Computed values

We ran r2SCAN on Nb6MoRu in Cmmm and found that its volume is 17.1 Å^3/atom.
When MnCoP (Pnma) is measured, the volume is 11.64 Å³/atom (diffraction). We ran MACE-MPA-0 (machine-learned potential) on MnCoP in P4/nmm and found that its volume is 11.8 Å^3/atom.